DFT results

Compound & Symmetry & System & Functional & Remark & Result & observed \\
\hline
2H-InAs & - & - & DFT-PBEsol & - & a-axis length 4.295 Å; lattice parameter c 7.058 Å; mass per unit volume 5.589 g/cc; average nearest-neighbor distance 2.634 Å; shortest interatomic distance 2.634 Å & a = 4.274 Å (wurtzite); InAs (F-43m): density 5.66 g/cm³ (given as specific gravity) \\
ScGeSbTe$_{4}$ & R3m, rhombohedral & P$_{Te}$ defect (next to 3 Sc), 1 out of 16 & rev-vdW-DF2 & - & a-axis length 4.157 Å; lattice parameter c 41.09 Å; ⟨d$_{NN}$⟩ (dopant site, 3-fold coordination) 2.566 Å; change in average atomic volume -2.297 % & - \\
TaTi$_{2}$Si$_{3}$C$_{6}$ & P3m1, trigonal & N$_{C}$ defect (site 5 of 6), 4.17% N doping & DFT-r2SCAN & - & a-axis length 3.197 Å; lattice parameter c 16.04 Å; ⟨d$_{NN}$⟩ (dopant site, 4-fold coordination) 1.983 Å; change in average atomic volume -0.369 % & - \\
ZrNi4Sn & F-43m & Ga substituting for Sn, 1 in 4 & DFT-r2SCAN & - & a-axis length 6.836 Å; ⟨d$_{NN}$⟩ (dopant site, 16-fold coordination) 2.833 Å; change in average atomic volume -1.405 % & - \\
Hf$_{3}$Zr$_{2}$CN$_{4}$ & Cm, monoclinic & - & DFT-PBEsol & - & a-axis length 10.65 Å; b 3.209 Å; lattice parameter c 7.874 Å & - \\
Ba2CaMoO6 & Fm-3m & - & DFT-PBE & - & a-axis length 8.456 Å; mass per unit volume 5.567 g/cc; average nearest-neighbor distance 2.183 Å; shortest interatomic distance 1.935 Å & a = 8.38 Å (diffraction) \\
CdZnTe$_{2}$ & P1, triclinic & - & DFT-r2SCAN & - & a-axis length 4.462 Å; b 7.740 Å; lattice parameter c 7.790 Å & - \\
WMoSe$_{4}$ & P$\bar{3}$m1, trigonal & Sb$_{W}$ defect, 1 out of 6 & PBE+D3(BJ) & - & a-axis length 3.326 Å; lattice parameter c 25.36 Å; ⟨d$_{NN}$⟩ (dopant site, 6-fold coordination) 2.720 Å; change in average atomic volume 2.425 % & - \\
tetragonal perovskite BaTiO$_{3}$ & - & - & DFT-PBE & - & a-axis length 3.996 Å; lattice parameter c 4.227 Å; mass per unit volume 5.736 g/cc; average nearest-neighbor distance 2.093 Å; mean bond length at the Ba site for 4-fold coordination 2.820 Å & a = 3.99, c = 4.03 Å (tetragonal perovskite), density 6000 kg/m³ (tetragonal) \\
Pb$_{2}$CGe & R3m, rhombohedral & N$_{C}$ defect, 14.3% N doping & DFT-PBEsol & - & a-axis length 4.061 Å; lattice parameter c 20.91 Å; ⟨d$_{NN}$⟩ (dopant site, 4-fold coordination) 2.400 Å; change in average atomic volume 0.459 % & - \\
wurtzite SnC & P63mc & - & DFT-PBE & - & a-axis length 3.591 Å; lattice parameter c 5.880 Å; mass per unit volume 6.610 g/cc; average nearest-neighbor distance 2.199 Å; mean bond length at the Sn site for 4-fold coordination 2.201 Å & - \\
Cu$_{6}$SnGe & Pmm2, orthorhombic & - & DFT-PBE & - & a-axis length 4.277 Å; b 5.516 Å; lattice parameter c 4.679 Å; mass per unit volume 8.612 g/cc; average nearest-neighbor distance 2.623 Å; mean bond length at the Ge site for 12-fold coordination 2.670 Å & - \\
Sn$_{2}$Ge$_{4}$Se$_{3}$Te$_{3}$ & Cm, monoclinic & - & DFT-PBEsol & doubtful & a-axis length 7.131 Å; lattice parameter c 7.326 Å & - \\
CuAu7 & Fm-3m & Zn substituting for Cu, 1 in 4 & DFT-PBE & - & a-axis length 8.223 Å; ⟨d$_{NN}$⟩ (dopant site, 12-fold coordination) 2.920 Å; change in average atomic volume 0.331 % & - \\
Pb3Cd2SeTe4 & R-3m & - & DFT-PBEsol & - & a-axis length 4.396 Å; lattice parameter c 53.32 Å; mass per unit volume 8.018 g/cc; average nearest-neighbor distance 3.045 Å; shortest interatomic distance 3.014 Å & - \\
SnGe$_{4}$Si & P3m1, trigonal & - & DFT-PBEsol & - & a-axis length 4.090 Å; lattice parameter c 10.04 Å & - \\
MnNiAlSi & F$\bar{4}$3m, cubic & - & DFT-PBE & - & a-axis length 5.678 Å; mass per unit volume 6.122 g/cc; average nearest-neighbor distance 2.459 Å; shortest interatomic distance 2.459 Å & - \\
NaMo$_{3}$S$_{3}$ & P6$_{3}$/m, hexagonal & - & DFT-PBE & - & a-axis length 8.523 Å; lattice parameter c 4.432 Å & - \\
Si$_{3}$GeC$_{4}$ & P$\bar{4}$3m, cubic & Sb$_{Ge}$ defect, 1 out of 4 & DFT-PBE & - & a-axis length 4.462 Å; ⟨d$_{NN}$⟩ (dopant site, 4-fold coordination) 2.099 Å; change in average atomic volume 1.847 % & - \\
NbWC$_{2}$ & P4/mmm, tetragonal & - & DFT-PBEsol & - & a-axis length 3.109 Å; lattice parameter c 4.380 Å; mass per unit volume 11.80 g/cc; average nearest-neighbor distance 2.190 Å; shortest interatomic distance 2.190 Å & - \\
Ca$_{3}$PI$_{3}$ & I4$_{1}$32, cubic & Se$_{I}$ defect, 1 out of 12 & DFT-PBEsol & - & a-axis length 12.14 Å; ⟨d$_{NN}$⟩ (dopant site, 4-fold coordination) 2.873 Å; change in average atomic volume -1.081 % & - \\
CoCu & P$\bar{3}$m1, trigonal & - & DFT-PBE & - & a-axis length 2.516 Å; lattice parameter c 8.316 Å; mass per unit volume 8.925 g/cc; average nearest-neighbor distance 2.466 Å; shortest interatomic distance 2.416 Å & - \\
Mg$_{2}$GaVP$_{4}$ & I$\bar{4}$, tetragonal & - & DFT-PBEsol & - & a-axis length 5.716 Å; lattice parameter c 10.67 Å & - \\
B2 CoAl & Pm-3m & - & DFT-PBE & - & a-axis length 2.851 Å; mass per unit volume 6.157 g/cc; average nearest-neighbor distance 2.469 Å; mean bond length at the Al site for 8-fold coordination 2.469 Å & a = 2.862 Å (CsCl type), density 6.04 g/cm³ \\
B1 AlN & - & - & DFT-PBE & - & a-axis length 4.078 Å; mass per unit volume 4.015 g/cc; average nearest-neighbor distance 2.039 Å; shortest interatomic distance 2.039 Å & a = 4.045 Å (rock-salt (B1), X-ray powder diffraction); AlN (wurtzite, P63mc): density 3.3 g/cm³ (298 K) \\
Hf$_{3}$TiO$_{8}$ & I$\bar{4}$2m, tetragonal & - & DFT-PBEsol & - & a-axis length 4.985 Å; lattice parameter c 10.29 Å & - \\
SbSI & Pnma, orthorhombic & - & PBE+D3(BJ) & - & a-axis length 8.433 Å; b 4.056 Å; lattice parameter c 10.11 Å & a = 8.52, b = 4.1, c = 10.13 Å (diffraction, on the paper's own axes) \\
MgZnO$_{2}$ & P3m1, trigonal & La$_{Mg}$ defect, 1 out of 9 & DFT-r2SCAN & - & a-axis length 3.326 Å; lattice parameter c 5.160 Å; ⟨d$_{NN}$⟩ (dopant site, 4-fold coordination) 2.269 Å; change in average atomic volume 4.702 % & - \\
Pb$_{5}$SnS$_{3}$Se$_{3}$ & P1, triclinic & Cl$_{S}$ defect (next to 5 Pb and 1 Sn), 1 out of 6 & DFT-PBEsol & - & a-axis length 4.278 Å; b 7.381 Å; lattice parameter c 11.10 Å; ⟨d$_{NN}$⟩ (dopant site, 6-fold coordination) 3.069 Å; change in average atomic volume 1.306 % & - \\
Ti$_{3}$C$_{2}$Ge & P6$_{3}$/mmc, hexagonal & B$_{C}$ defect, 25% B doping & DFT-r2SCAN & - & a-axis length 3.119 Å; lattice parameter c 17.92 Å; ⟨d$_{NN}$⟩ (dopant site, 6-fold coordination) 2.199 Å; change in average atomic volume 2.250 % & - \\
hcp Au & P6$_{3}$/mmc, hexagonal & - & DFT-PBE & - & a-axis length 2.912 Å; lattice parameter c 4.897 Å; mass per unit volume 18.19 g/cc; average nearest-neighbor distance 2.912 Å; shortest interatomic distance 2.912 Å & a = 2.9, c = 4.88 Å (diffraction); Au (native gold, Fm-3m): density 19.3 g/cm³ \\
GeSiO$_{4}$ & P2$_{1}$/c, monoclinic & - & DFT-PBE & - & a-axis length 5.169 Å; b 4.370 Å; lattice parameter c 5.169 Å; mass per unit volume 5.143 g/cc; average nearest-neighbor distance 1.796 Å; angle β between the conventional lattice vectors a and c 114.3 ° & - \\